Calculated properties

At the DSH level, BeP2 (P21/c) (+1% biaxial strain in the (010) plane) shows a calculated E_g^dir of 1.927 eV.

According to HSE, TaCuF₆ (P4₂/mcm, No. 132) (with the lattice vectors of NaTaF₆) has a calculated E_g^dir of 3.905 eV.

According to HSE, Pt₃NiSe₄ (Fmmm, No. 69) (with the lattice vectors of NiPt₃S₄) has a calculated E_g^dir of 1.085 eV.

At the GW (G₀W₀@r²SCAN) level, Ga₂Te₅ (Cmc2₁, No. 36) (uniaxial strain ∥ [100]: +0.8%) shows a calculated E_g^dir of 1.485 eV. Experiment gives Ga2Te5 (I4/m) a smallest direct gap of 1.36 eV (film, optical absorption corrected for scattering).

At the r²SCAN level, La2BiSbO6 (R3) (on the lattice of Y2BiSbO6) shows a calculated E_g^dir of 3.285 eV.

According to r²SCAN0, C4H4S2 (P21) has a calculated E_g^dir of 3.788 eV.

According to HSE, TiMg₂SiN₄ (Pmn2₁, No. 31) (+0.5% (001) biaxial strain) has a calculated E_g^dir of 4.364 eV, an E_strain of 0.488 meV/atom and a mean biaxial stress (tension positive) of 1.496 GPa.

At the HSEsol level, CaZn2O3 (Immm) (on the lattice of SrZn2O3) shows a calculated E_g^dir of 3.489 eV, a harmonic average of the effective mass of holes over crystal directions of 1.064 m_0, a polycrystalline shear modulus in the Voigt-Reuss-Hill approximation of 42.69 GPa, an E_VRH of 113.5 GPa, a Poisson's ratio (Hill) of 0.329 and an isotropic aggregate V_P of 5.759 km s⁻¹.

According to r²SCAN, Al₂In₃Sb₂As₃ (Imm2, No. 44) has a calculated E_g^dir of 0.368 eV.

According to HSEsol, pyrochlore Sc2Si2O7 (Fd-3m) has a calculated E_g^dir of 5.688 eV.

According to DD-RSH-CAM, C₁₈Br₆ (Fdd2, No. 43) (pressure: 3 GPa) has a calculated E_g^dir of 2.090 eV.

According to GGA-PBEsol, Zr₂SrBaO₆ (Amm2, No. 38) (+2% (100) biaxial strain, out-of-plane dimension fixed) has a calculated E_g^dir of 3.579 eV.

According to LDA, C₁₄H₂₄Ge₂ (C2/m, No. 12) has a calculated E_g^dir of 4.520 eV.

At the HSE12s level, Sc₂Se₃ (Fddd, No. 70) (uniaxial strain ∥ [001]: +3%) shows a calculated E_g^dir of 1.512 eV. In experiments on unstrained Sc2Se3 (Fddd), the band gap is 2.13 eV.

At the DD-PBE0 level, C₂HgN₂Te₂ (C2/m, No. 12) shows a calculated E_g^dir of 2.898 eV.

At the r²SCAN level, GeSc₂S₂Te₂ (Imm2, No. 44) (uniaxial strain ∥ [010]: -0.75%) (remark: doubtful: the gap is so narrow that the bands may be crossed or inverted) shows a calculated E_g^dir of 0.680 eV.

At the HSE level, Ga₂AlCu₄BS₈ (C2, No. 5) (-1% (001) biaxial strain) shows a calculated E_g^dir of 2.839 eV.

According to SCAN, SrB₂O₄ (Cccm, No. 66) has a calculated E_g^dir of 5.532 eV.

According to DD-RSH-CAM, C₂₀H₁₄N₂ (P1̄, No. 2) has a calculated E_g^dir of 4.049 eV.

At the HSE03 level, chalcopyrite AlAgSe₂ (uniaxial strain ∥ [001]: -0.5%) shows a calculated E_g^dir of 2.126 eV and an optical transition energy (median) of 6.264 eV. Experimentally, unstrained AlAgSe2 (I-42d) has a band gap of 2.7 eV (powder, diffuse reflectance).

According to PBE0, tetragonal CHN (pressure: 1 GPa) has a calculated E_g^dir of 9.292 eV.

According to B1WC, SnHf₄S₇Se₃ (P3m1, No. 156) has a calculated E_g^dir of 2.195 eV.

According to r²SCANh+SOC, CH₃PbNO (Pnma, No. 62) has a calculated E_g^dir of 4.570 eV.

At the HSE level, GeAs₂Te₄ (R3̄m, No. 166) (uniaxial strain ∥ [112̄0]: -2%) shows a calculated E_g^dir of 0.452 eV.

At the GGA-PBEsol level, filled beta-cristobalite-type TaCsN₂ shows a calculated E_g^dir of 2.125 eV. In experiments on it, the band gap is 2.2 eV (powder, diffuse reflectance).

At the HSE06+D3(BJ) level, BiSc₂SbS₆ (Cm, No. 8) (with the lattice vectors of Sc₂BiSbSe₆) shows a calculated E_g^dir of 2.001 eV and a harmonic average of the effective mass of holes over crystal directions of 0.776 m_0.

According to CAM-B3LYP, ordered Ge₀.₇₅Si₀.₂₅C (P6̄m2, No. 187) has a calculated E_g^dir of 4.785 eV.

According to optB88-vdW, AsFCl2 (Cm) has a calculated E_g^dir of 3.647 eV.

At the HSE12s level, Cd3HgS3Se (Amm2) shows a calculated E_g^dir of 1.513 eV and a harmonic average of the effective mass of holes over crystal directions of 0.344 m_0.

At the HSE06+D3 level, AgNCO (Cmcm, No. 63) (pressure: 8 GPa) shows a calculated E_g^dir of 3.162 eV.

At the LDA level, C2H6Mg (P21/c) shows a calculated E_g^dir of 3.353 eV.

At the HSE06+D3 level, C₁₄H₁₄F₂N₂OZn (P1̄, No. 2) shows a calculated E_g^dir of 2.829 eV.